Computed values

| formula | space group | system | functional | remark | volume [Å³/atom] | observed |
|---|---|---|---|---|---|---|
| Sr2CuTl2O6 | Cmce | - | MACE-MPA-0 (machine-learned potential) | - | 15.1 | - |
| GaAl2P3 | I-4m2 | - | DFT (PBE) | - | 21.1 | - |
| CuPbP2 | I-42d | - | PET-OMat-S (machine-learned potential) | - | 22.8 | - |
| alpha-quartz SiO2 | P3_221 | +2.4% equibiaxial strain in (10-10) | vdW-DF-cx | - | 12.2 | unstrained SiO2 (P3121): volume 12.56 Å³/atom (diffraction) |
| fcc Pd | - | - | DFT (r2SCAN) | - | 15.0 | volume 14.71 Å³/atom (diffraction) |
| InGaAlP3 | P3m1 | -1% equibiaxial strain in (0001) | DFT (PBEsol) | - | 21.6 | - |
| WCoGe | P-62m | - | DFT (PBEsol) | - | 13.2 | - |
| AgLaF4 | P-6m2 | - | SevenNet-0 (machine-learned potential) | - | 13.8 | - |
| YSc2N3 | P21/m | - | DFT-LDA | - | 11.9 | - |
| Ta2NbPN2 | Pm | - | DFT (r2SCAN) | - | 13.4 | - |
| IrAgO3 | Fd-3m | - | MACE-MPA-0 (machine-learned potential) | - | 13.0 | - |
| In3GaP2As2 | P-4m2 | - | rev-vdW-DF2 | - | 26.1 | - |
| InPb2TaO6 | P4/mmm | at 12 GPa | DFT (PBE) | - | 13.3 | - |
| CoWP | Pnma | - | PET-OMat-S (machine-learned potential) | - | 12.2 | - |
| Na6CdCl8 | Fm-3m | - | PBE+D3 | - | 23.8 | - |
| MnBr2 | P42/mnm | - | vdW-DF-C09 | not the ground state | 25.5 | - |
| PrRe2Fe6Ni4 | Immm | - | DFT (PBE) | - | 13.3 | - |
| TiTaSi2 | R-3m | - | DFT (r2SCAN) | - | 16.6 | - |
| CaSrZr2O6 | P4/mmm | at 15 GPa | DFT (PBEsol) | - | 12.9 | - |
| LiYSeTe | P3m1 | - | MACE-MPA-0 (machine-learned potential) | - | 26.4 | - |
| Ca2PbSnO6 | P4/mmm | - | DFT (PBEsol) | - | 13.9 | - |
| Sn2Si4C3Ge3 | P3m1 | - | rev-vdW-DF2 | - | 17.4 | - |
| Cd2LiGe | F-43m | at 3 GPa | r2SCAN+D3(BJ) | - | 18.0 | - |
| Co3Ag | Pmmm | - | PET-OMat-S (machine-learned potential) | - | 12.7 | - |